Benchmark for RbNb2PSe10 (Pc)

Volume: calculated: r2SCAN+rVV10 26.8 Å³/atom; HSEsol 27.16 Å³/atom | lab: 26.83 Å³/atom (293 K, diffraction)